Within r2SCAN, Nb4WSi3 (I4/mcm) is found to have a calculated band gap of 0.00 eV.
SrGa2S4 (Fddd) was studied in r2SCAN, where its calculated band gap equals 3.27 eV. Measurements on SrGa2S4 (Fddd) find a band gap of 4.4 eV (orthorhombic).
MgMnS2 (P-6m2) was studied in r²SCAN+rVV10, where its calculated band gap equals 1.62 eV.
Within HSE06, K2Hg5Cl12 (F-43m) is found to have a calculated band gap of 2.54 eV.
Ag3NbSe4 (P-43m) (start: r²SCAN) was studied in GW (G0W0@r²SCAN), where its calculated band gap equals 2.47 eV.
K2CuAuCl6 (P2_1/c) was studied in HSEsol, where its calculated band gap equals 1.28 eV.
Within HSE06, CaMoN2 (P6_3mc) is found to have a calculated band gap of 0.42 eV.
Within r2SCAN, PtAu7In2 (Cmmm) (spin polarisation off) is found to have a calculated band gap of 0.00 eV.
AgInF4 (I41/a) was studied in HSE06, where its calculated band gap equals 2.55 eV.
Na2CoO3 (Ama2) was studied in r2SCAN, where its calculated band gap equals 1.20 eV.
Within DD-r²SCANH with spin-orbit coupling, SrB4O7 (Pmn2_1) is found to have a calculated band gap of 11.24 eV. Measurements on it find an optical gap of 10.33 eV (orthorhombic Pmn21, optical absorption edge).
Within r2SCAN, Li5InO4 (C2/m) is found to have a calculated band gap of 4.06 eV.
Within r²SCAN+D4, CuThNTe (P4/nmm) is found to have a calculated band gap of 1.26 eV.
Mg2Be2ZrN4 (R-3m) was studied in HSE06, where its calculated band gap equals 2.27 eV.
Within rev-vdW-DF2, Ti2Cl (P-3m1) is found to have a calculated band gap of 0.00 eV.
Within HSE06, LiBiS2 (R-3m) is found to have a calculated band gap of 1.99 eV.